DFT results

With GFN1-xTB (tight binding), we obtain for ordered In0.25Al0.75P (space group I4/mmm) a volume of 18.2 Å³/atom.
Calculations on FeSc2Si2 (space group Immm) with r²SCAN yield a density of states within about 0.2 eV of the Fermi level of 0.530 states/eV per atom, a shear modulus (Hill average) of 90.38 GPa, a Young's modulus (Hill average) of 221.6 GPa, a Poisson's ratio (Hill average) of 0.226, a longitudinal speed of sound in a polycrystal of 7.780 km/s and a transverse speed of sound in a polycrystal of 4.628 km/s.
Calculations on AgAuEr (space group I4mm) with MACE-MPA-0 (machine-learned potential) yield a volume of 20.9 Å³/atom.
With GGA-PBEsol, we obtain for IrCo3Au4Te8 (space group R-3m) an elastic constant C33 of 251.8 GPa, an elastic constant C44 of 8.63 GPa, a Poisson's ratio (Hill average) of 0.383, a longitudinal speed of sound in a polycrystal of 3.358 km/s, a transverse speed of sound in a polycrystal of 1.462 km/s and an elastic Debye temperature of 169.5 K.
With GGA-PBEsol, we obtain for Al2OsB2 (space group P4/mbm) (lattice fixed to that of FeAl2B2) a bulk modulus of 340 GPa.
Calculations on In4AlP4Sb (space group Imm2) (at 1 GPa) with MGGAC yield a mean electron effective mass of 0.17 m_e.
Calculations on CoCr3 (space group Cmcm) with GGA-PBEsol (remark: doubtful) yield a density of states within about 0.2 eV of the Fermi level of 0.790 states/eV per atom, a spin polarisation near the Fermi level of 52.20 % and a largest spin moment on one atom of 1.165 μB.
Calculations on Ti2GaAl3 (space group R-3m) with PET-MAD-S 1.6 (machine-learned potential) yield a formation energy of -0.39 eV/atom.
Calculations on WMoSrS6 (space group C2) with HSE yield a volume of 23.6 Å³/atom.
Calculations on ordered Mg0.5Zn0.5Se (space group P-6m2) with LDA yield a volume of 22.3 Å³/atom.
Calculations on ordered Sn0.75Ge0.25O2 (space group Pmmm) with mBJ yield a mean electron effective mass of 0.26 m_e.
Calculations on CoPd2TiSi4 (space group Pm) with GGA-PBEsol yield a density of states within about 0.2 eV of the Fermi level of 0.452 states/eV per atom.
Calculations on ordered MgSi0.25Ge0.75P0.5As1.5 (space group P1) (+0.75% uniaxial deformation along [001]) with r²SCAN yield a volume of 23.7 Å³/atom.
With GGA-PBEsol, we obtain for AuTa (space group P4/mmm) a density of states within about 0.2 eV of the Fermi level of 0.661 states/eV per atom, a mean Fermi velocity of 6.280 10⁵ m/s, a shear modulus (Hill average) of 83.22 GPa, a Young's modulus (Hill average) of 221.5 GPa, an elastic constant C11 of 316.7 GPa and an elastic constant C12 of 144.8 GPa.
Calculations on OsTa4 (space group I4/m) with HSE (remark: without LO-TO splitting) yield a highest zone-center phonon frequency of 203 cm-1.
With r²SCAN, we obtain for ordered Hf1.5Zr3Ti1.5FeSe2 (space group P31m) (under 3 GPa pressure) a change in volume of -2.174 %.
With HSE, we obtain for MoHgF6 (space group Fm-3m) a calculated band gap of 0.41 eV.
Calculations on beta-MoTe2 (under 2 GPa pressure) with rev-vdW-DF2 yield a density of states within about 0.4 eV of the Fermi level of 0.387 states/eV per atom.
With r²SCAN, we obtain for AlGa4BAs4Sb2 (space group Cm) a volume of 22.9 Å³/atom.
With HSE, we obtain for C40 MoSi2 a volume of 13.2 Å³/atom. In the lab, MoSi2 (I4/mmm) shows a volume of 13.42 Å³/atom (diffraction).
Calculations on Al2Rh4FeAg (space group P4/mmm) with GGA-PBEsol (remark: without LO-TO splitting) yield a highest zone-center phonon frequency of 328 cm-1.
Calculations on Zn2Os2LaC (space group P4/mmm) with r²SCAN yield a density of states within about 0.2 eV of the Fermi level of 0.531 states/eV per atom.
Calculations on CoVGe (space group P-43m) with LAK (remark: doubtful: it includes the strain energy of another functional's geometry) yield an energy relative to the F-43m order of 304.6 meV/atom.
Calculations on Ta8Ge (space group I4/mmm) with AM05 (remark: doubtful: it includes the strain energy of another functional's geometry) yield a formation energy of -0.06 eV/atom.